Computed values

Compound, Space group, Case, Method, Remark, Result, expt.
ordered Mg0.25Zn0.75O, P21/m, "point defect F_O (next to 3 Mg and 3 Zn), 1 in 16", HSE06 hybrid DFT, -, calculated widest gap near the Fermi level 2.812 eV; calculated gap between filled and empty levels 0.000 eV, "Mg0.25Zn0.75O (alloy, P63mc): band gap = 3.83 eV (film, optical absorption)"
(10-10)-oriented CmCl3 surface, P63/m, 12.7 Å film, PBEsol+U, -, magnetic moment 1.75 μB per atom, -
(0001)-oriented Co3 V1 surface, P63/mmc, 12.0 Å film, DFT (PBEsol), doubtful, mean distance to the nearest neighbour 2.401 Å; distance between the film's outermost nuclei 9.971 Å; shortest distance between two atoms 2.346 Å, -
(100)-oriented Gd1 K1 Te4 surface, P4/nbm, 6.7 Å film, HSE06 hybrid DFT, -, calculated band gap 1.56 eV, -
Ge1 I2 La2, R-3m, "point defect Te_I, 7.14% Te", rev-vdW-DF2, -, lattice constant a 4.444 Å; lattice constant c 32.39 Å; mean distance from the doped site to its 3 nearest neighbours 3.136 Å; change in volume per atom -0.412 %, -
Cr1 Mo4 Ta3, P4/mmm, -, r2SCAN meta-GGA, -, lattice constant a 3.168 Å; lattice constant c 12.68 Å, -
Eu1 Hg1 S4 Sn1, Ama2, "neutral point defect Sn_Hg, 28-atom cell, from the pure elements", SevenNet-l3i5 (machine-learned potential), -, formation energy -0.26 eV, -
BaPt2Zn2, I4/mmm, "La substituting for Ba, 1 in 5", HSE12, -, density of states within about 0.4 eV of the Fermi level 0.289 states/eV per atom, -
(0001)-oriented Bi8 Pd3 Pt1 surface, R-3, 3.9 Å film, HSE06 hybrid DFT, doubtful: it includes the strain energy of another functional's geometry, surface energy 0.29 J/m², -
Mo3 Nb2, P4/mmm, -, PET-OMAD-S (machine-learned potential), -, shear modulus (Hill average) 67.28 GPa; Young's modulus (Hill average) 182.6 GPa; elastic constant C11 349.2 GPa; elastic constant C12 145.8 GPa; elastic constant C13 144.6 GPa; elastic constant C33 347.6 GPa, -
In1 N3 Sc1 Y1, P4/nmm, "neutral point defect V_N (next to 1 In and 5 Y), 48-atom cell, from the pure elements", SevenNet-l3i5 (machine-learned potential), -, formation energy 2.78 eV, -
(001)-oriented C3 Hf3 N2 Nb2 surface, I4/mmm, 11.3 Å film, r2SCAN meta-GGA, -, density of states within about 0.2 eV of the Fermi level 0.322 states/eV per atom, -
Mg2Ga5, I4/mmm, "In substituting for Mg, 1 in 12", DFT (PBEsol), -, substitution energy 0.83 eV, -
(11-20)-oriented Pd1 Pt1 Si4 surface, R-3m, 8.2 Å film, DFT-LDA, doubtful: it includes the strain energy of another functional's geometry, surface energy 1.20 J/m², -
Ba2 O22 Ti13, Cmce, "point defect C_O (site 5 of 7), 1 in 44", SevenNet-l3i5 (machine-learned potential), -, substitution energy 4.58 eV, -
Bi1 Li1 O6 Sc2, R3, "neutral point defect Cu_i, 40-atom cell", HSE06 hybrid DFT, -, largest shift of a host atom 0.779 Å, -